## SiSe (Cmcm)
HSE06 results
calculated energy band gap: 0.52 eV

## Pt<sub>7</sub>Ge (I4mm)
r2SCAN results
average volume per atom: 15.6 A^3/atom

## cubic SrTiO<sub>3</sub> (Pm-3m), (110) surface plane
r2SCAN results
valence band maximum below the vacuum level: 6.28 eV
expt.: SrTiO3 (cubic perovskite, Pm-3m): ionisation energy 7.5 eV ((001) face, photoelectron spectroscopy)

## TlAgMgCdSe<sub>4</sub> (P222<sub>1</sub>)
r2SCAN results
average volume per atom: 28.4 A^3/atom

## NbMo<sub>3</sub>B<sub>5</sub> (I4<sub>1</sub>/amd), H<sub>i</sub>
r2SCAN results
binding energy (BE) of one additional H atom: -1.20 eV
ΔV on adding one H atom: 3.0 Å3
total magnetic moment of the cell with one extra H atom relative to the pristine cell: 0.00 μB

## Hf<sub>3</sub>MoN<sub>4</sub> (Pm-3m)
r2SCAN results
formation energy from the elements: -1.48 eV atom⁻¹

## spinel MgIn2O4 (Fd-3m), (100) surface
r2SCAN results
surface energy: 1.24 J/m²

## MoNiP<sub>6</sub> (C2/m)
r2SCAN results
remark: the magnetic order is undecided
highest magnetic moment on any atom: 1.26 μB
μ<sub>0M</sub>: 0.17 T
absolute spin polarisation at the Fermi level: 76 %

## WSi (P213)
r2SCAN results
average volume per atom: 14.3 A^3/atom

## RaCd<sub>2</sub>As<sub>2</sub> (P-3m1)
r²SCAN+rVV10 results
bulk modulus B: 51 GPa

## Cu<sub>29</sub>S<sub>4</sub> (P4mm)
a learned potential, on slabs that it relaxed and DFT didn't results
area-weighted surface energy of the Wulff shape (MLIP-relaxed slabs, no DFT relaxation): 0.87 J/m²
area fraction of the dominant facet family in the Wulff shape (MLIP-relaxed slabs, no DFT relaxation): 52 %
flatness of the equilibrium crystal shape from slabs relaxed with a machine-learning potential rather than DFT: 2.57
equilibrium crystal shape (ECS) elongation from MLFF-relaxed slabs without DFT relaxation: 1
sphericity Ψ of the Wulff construction from slabs optimized with a machine-learned interatomic potential and not with DFT: 0.81

## CaTeO4 (Pbcn)
a fit to the RPA's screening (on r²SCAN's bands) results
inverse screening length: 1.40 Å⁻¹

## LaB3N (I4/mmm), (211) surface
r2SCAN results
surface energy: 1.52 J/m²

## Be<sub>2</sub>GeSiP<sub>4</sub> (I-4)
HSE06 results
calculated energy band gap: 1.57 eV

## YPa<sub>3</sub>N<sub>4</sub> (P4/nmm)
PBEsol results
average volume per atom: 14.6 A^3/atom

## Cs1 Si2 Ta8 Te8 (P4/m, tetragonal)
r²SCAN+rVV10 results
density ρ: 8.60 g/cm3
E<sub>coh</sub> per atom: 5.78 eV atom⁻¹
DOS(E<sub>F</sub>): 0.131 per eV per atom

## Ti2NbWC4 (P63/mmc)
r2SCAN results
density ρ: 8.39 g/cm3
E<sub>hull</sub> (compound itself excluded from the hull): 22 meV/atom
E<sub>coh</sub> per atom: 7.48 eV atom⁻¹
DOS(E<sub>F</sub>): 0.26 per eV per atom

## Na<sub>2</sub>Ni<sub>3</sub>O<sub>7</sub> (P6<sub>3</sub>/m)
r²SCAN+U results
density ρ: 4.32 g/cm3
E<sub>hull</sub> (compound itself excluded from the hull): 61 meV/atom

## Ti<sub>6</sub>C<sub>5</sub>Sb (P6<sub>3</sub>/mmc)
r2SCAN results
density ρ: 5.58 g/cm3
E<sub>hull</sub> (compound itself excluded from the hull): 9 meV/atom
E<sub>coh</sub> per atom: 6.63 eV atom⁻¹
DOS(E<sub>F</sub>): 0.19 per eV per atom

## CuAlSi<sub>2</sub>N<sub>4</sub> (I-4)
r2SCAN results
formation energy from the elements: -1.07 eV atom⁻¹

## La32RuTe23 (I-4)
r²SCAN+rVV10 results
bulk modulus B: 60 GPa

## Pt<sub>4</sub>Zn (I4/m), (231) surface plane
r2SCAN results
surface energy: 1.65 J/m²

## Hf<sub>2</sub>SnN MAX phase (P6<sub>3</sub>/mmc)
r2SCAN results
formation energy from the elements: -1.11 eV atom⁻¹

## K<sub>3</sub>SeF (Pnma)
HSE06 results
calculated E<sub>g</sub>^dir: 3.23 eV
calculated band gap in the presence of spin-orbit coupling: 3.12 eV
density ρ: 2.60 g/cm3
E<sub>hull</sub> (compound itself excluded from the hull): 16 meV/atom

## Cu(NO<sub>3</sub>)<sub>2</sub> (Pmc2<sub>1</sub>)
r²SCAN+U+rVV10 results
density ρ: 2.59 g/cm3

## Na3Ta7N12 (C2/m), (001) surface
r2SCAN results
surface energy: 0.95 J/m²

## NbIrSi (F-43m)
r2SCAN results
bulk modulus B: 218 GPa

## BaMgO2 (P3121)
a search for surface states (r²SCAN) results
remark: may differ on a face or cut of like energy
calculated part of the energy gap E<sub>g</sub> taken up by surface states: 1.33 eV
calculated intrusion of filled surface bands into the bulk gap: 0.39 eV
calculated extent of unoccupied surface states into the band gap: 0.94 eV

## Nb<sub>2</sub>BC (Cmcm), (010) surface plane
r²SCAN+rVV10 results
surface energy: 2.52 J/m²

## Hf<sub>3</sub>ZrC<sub>4</sub> (Cmmm)
r2SCAN results
formation energy from the elements: -1.06 eV atom⁻¹

## MoB (Pnma), (210) surface plane
r2SCAN results
surface energy: 2.49 J/m²

## CaMgSbCl (R-3m)
r²SCAN+rVV10 results
average volume per atom: 26.9 A^3/atom